Ca4N2BrI [R-3m] | PBEsol | low-frequency dielectric constant 14
Hf2ZrGa3 [Cmmm], +2.25% biaxial strain in the (001) plane | MACE-MPA-0 (machine-learned potential) | minimum optical phonon frequency ω_min at the Γ point (imaginary modes negative) 70.90 cm^-1
IrNaTe₂ [P6₃/mmc], +1.5% equibiaxial strain in (0001) | HSE06 | cell volume per atom 26 Å^3/atom
half-Heusler HfPtGe [F-43m] | r2SCAN | cell volume per atom 19 Å^3/atom
MoTa₂Ti [F4̄3m] | LDA | mean density of states in a window of roughly ±0.2 eV centred on E_F 1.403 states/eV per atom | ⟨v_F⟩ 4.826 10⁵ m/s
Mg₂GeO₄ [I4̄2m] | OFR2 | calculated VBM–CBM gap 3.5 eV [experimental value: Mg2GeO4 (spinel, Fd-3m): optical gap 5.1 eV (film, spectroscopic ellipsometry)]
InTe [R3m] | optB86b-vdW | calculated smallest direct gap 0.261 eV [experimental value: InTe (tetragonal TlSe-type, I4/mcm): band gap 0.4 eV (77 K, scanning tunnelling spectroscopy)]
AlInBeTe₄ [I4̄] | PBEsol (remark: doubtful) | average electronic part of the relative permittivity 9.424 | long-wavelength index of refraction (isotropic average) 3.070
ZnFe₃ [Pm3̄m] | optB86b-vdW | mean density of states in a window of roughly ±0.2 eV centred on E_F 0.887 states/eV per atom | ⟨v_F⟩ 2.915 10⁵ m/s | spin polarization near the Fermi level 1.06 % | highest spin moment of any atom 2.343 Bohr magnetons
PbSrNa₂I₆ [R3] | PET-OMat-S (machine-learned potential) | shear modulus (VRH average) 5.50 GPa | aggregate Young's modulus Y (VRH) 14.62 GPa | C11 20.50 GPa | C12 10.21 GPa | C13 11.41 GPa | C33 20.87 GPa
Al₃InP₂SbAs [Amm2] | PBEsol | compression modulus 67 GPa
wurtzite MgTe, strained +4.5% in shear between [112̄0] and [11̄00] | r2SCAN+D3(BJ)-ATM | calculated smallest direct gap 3.124 eV [experimental value: unstrained MgTe (β, wurtzite, P63mc): band gap 3.49 eV (direct)]